First-principles data

r2SCAN meta-GGA gives PdCrO2 delafossite a maximum local moment m_max of 2.34 μB, a saturation magnetisation μ_0M_s of 0.00 T, a Fermi-level spin polarization magnitude of 0.00 % and a ferromagnetic stabilization energy relative to the lowest competing magnetic order of -38 meV per magnetic atom. Experimentally, PdCrO2 (R-3m) has an ordered moment of 2.2 μB (delafossite, single crystal, for Cr, 2 K, single-crystal neutron diffraction).

HSE06 hybrid DFT predicts that Cr2SiO4 (chromium(II) orthosilicate) [Fddd] has a maximum local moment m_max of 3.01 μB, a saturation magnetisation μ_0M_s of 0.00 T and a ferromagnetic stabilization energy relative to the lowest competing magnetic order of -136 meV per magnetic atom.

DFT (PBEsol) predicts that Fe5 Sn1 [P-3m1] has a maximum local moment m_max of 2.44 μB, a saturation magnetisation μ_0M_s of 1.74 T, a Fermi-level spin polarization magnitude of 22 % and a ferromagnetic stabilization energy relative to the lowest competing magnetic order of 49 meV per magnetic atom.

r²SCAN+U gives Mn5 O8 V1 [P-1] (remark: the magnetic order is undecided) a maximum local moment m_max of 4.22 μB, a saturation magnetisation μ_0M_s of 0.29 T and a ferromagnetic stabilization energy relative to the lowest competing magnetic order of -35 meV per magnetic atom.

r²SCAN+U gives inverse spinel nickel gallate [Imma] a maximum local moment m_max of 1.69 μB, a saturation magnetisation μ_0M_s of 0.00 T and a ferromagnetic stabilization energy relative to the lowest competing magnetic order of -6 meV per magnetic atom.

HSE06 hybrid DFT gives SrLaFeO4 [I4mm] a maximum local moment m_max of 3.91 μB, a saturation magnetisation μ_0M_s of 0.00 T and a ferromagnetic stabilization energy relative to the lowest competing magnetic order of -205 meV per magnetic atom. In experiments on SrLaFeO4 (K2NiF4 type, I4/mmm), the ordered moment is 4.96 μB (single crystal, for Fe).

r2SCAN meta-GGA gives Al2 O5 V1 [Cmcm] (remark: the magnetic order is undecided) a maximum local moment m_max of 0.77 μB and a ferromagnetic stabilization energy relative to the lowest competing magnetic order of 1 meV per magnetic atom.

r2SCAN meta-GGA predicts that Eu1 Li1 Sn1 [Pnma] has a maximum local moment m_max of 6.83 μB, a saturation magnetisation μ_0M_s of 0.00 T, a Fermi-level spin polarization magnitude of 0.00 % and a ferromagnetic stabilization energy relative to the lowest competing magnetic order of -25 meV per magnetic atom.

r²SCAN+U predicts that Cu1 F4 Sr1 [I4/mcm] has a maximum local moment m_max of 0.79 μB, a saturation magnetisation μ_0M_s of 0.00 T and a ferromagnetic stabilization energy relative to the lowest competing magnetic order of -1 meV per magnetic atom.

r²SCAN+U predicts that BaSrCu2O4 [P4/mmm] has a maximum local moment m_max of 0.53 μB, a saturation magnetisation μ_0M_s of 0.00 T and a ferromagnetic stabilization energy relative to the lowest competing magnetic order of -115 meV per magnetic atom.

r²SCAN+U predicts that Ba3 Cr1 Se5 [P63/mcm] has a maximum local moment m_max of 3.06 μB, a saturation magnetisation μ_0M_s of 0.00 T and a ferromagnetic stabilization energy relative to the lowest competing magnetic order of -7 meV per magnetic atom.

r2SCAN meta-GGA gives Al1 Ga2 Mn3 [Cmmm] a maximum local moment m_max of 3.38 μB, a saturation magnetisation μ_0M_s of 0.00 T, a Fermi-level spin polarization magnitude of 0.00 % and a ferromagnetic stabilization energy relative to the lowest competing magnetic order of -61 meV per magnetic atom.

r2SCAN meta-GGA predicts that Co13 Fe4 Sm2 [R3m] (remark: 4f moments left out) has a maximum local moment m_max of 3.00 μB, a saturation magnetisation μ_0M_s of 1.51 T, a Fermi-level spin polarization magnitude of 62 % and a ferromagnetic stabilization energy relative to the lowest competing magnetic order of 84 meV per magnetic atom.

r²SCAN+U gives clinopyroxene SrCoGe2O6 a maximum local moment m_max of 2.64 μB, a saturation magnetisation μ_0M_s of 0.00 T and a ferromagnetic stabilization energy relative to the lowest competing magnetic order of -3 meV per magnetic atom.

r²SCAN+U predicts that O4 Sc2 V1 [C2/m] has a maximum local moment m_max of 2.12 μB, a saturation magnetisation μ_0M_s of 0.00 T and a ferromagnetic stabilization energy relative to the lowest competing magnetic order of -121 meV per magnetic atom.

r²SCAN+U gives F6 Ni2 Sr1 [P-31m] (remark: the magnetic order is undecided) a maximum local moment m_max of 1.75 μB, a saturation magnetisation μ_0M_s of 0.37 T and a ferromagnetic stabilization energy relative to the lowest competing magnetic order of 0.0 meV per magnetic atom.

r²SCAN+U gives Ca3 Fe1 O8 Si2 [Pmc21] a maximum local moment m_max of 3.48 μB, a saturation magnetisation μ_0M_s of 0.00 T and a ferromagnetic stabilization energy relative to the lowest competing magnetic order of -1 meV per magnetic atom.

r²SCAN+U predicts that O12 Sr3 V5 [Ia-3d] has a maximum local moment m_max of 1.62 μB, a saturation magnetisation μ_0M_s of 0.32 T and a ferromagnetic stabilization energy relative to the lowest competing magnetic order of 19 meV per magnetic atom.

r2SCAN meta-GGA gives Mn1 O6 Sn2 [Pbcn] (remark: the magnetic order is undecided) a maximum local moment m_max of 2.48 μB, a saturation magnetisation μ_0M_s of 0.36 T and a ferromagnetic stabilization energy relative to the lowest competing magnetic order of -3 meV per magnetic atom.

r2SCAN meta-GGA gives Cr1 Ga1 Ni6 [P4/mmm] a maximum local moment m_max of 2.31 μB, a saturation magnetisation μ_0M_s of 0.18 T, a Fermi-level spin polarization magnitude of 79 % and a ferromagnetic stabilization energy relative to the lowest competing magnetic order of 9 meV per magnetic atom.

r2SCAN meta-GGA predicts that C5 Ti6 [P-3m1] (remark: the magnetic order is undecided) has a maximum local moment m_max of 0.23 μB, a saturation magnetisation μ_0M_s of 0.00 T, a Fermi-level spin polarization magnitude of 0.00 % and a ferromagnetic stabilization energy relative to the lowest competing magnetic order of -2 meV per magnetic atom.

r²SCAN+U predicts that ZnMnSnO4 [P4122] has a maximum local moment m_max of 4.08 μB, a saturation magnetisation μ_0M_s of 0.00 T and a ferromagnetic stabilization energy relative to the lowest competing magnetic order of -15 meV per magnetic atom.

r2SCAN meta-GGA predicts that Cu6 Fe2 Ge3 S12 Zn1 [I-4] has a maximum local moment m_max of 3.20 μB, a saturation magnetisation μ_0M_s of 0.00 T and a ferromagnetic stabilization energy relative to the lowest competing magnetic order of -6 meV per magnetic atom.

r2SCAN meta-GGA gives Ag6Pb3ZnFe2S12 [I-4] (remark: the magnetic order is undecided) a maximum local moment m_max of 3.43 μB, a saturation magnetisation μ_0M_s of 0.16 T, a Fermi-level spin polarization magnitude of 68 % and a ferromagnetic stabilization energy relative to the lowest competing magnetic order of 1 meV per magnetic atom.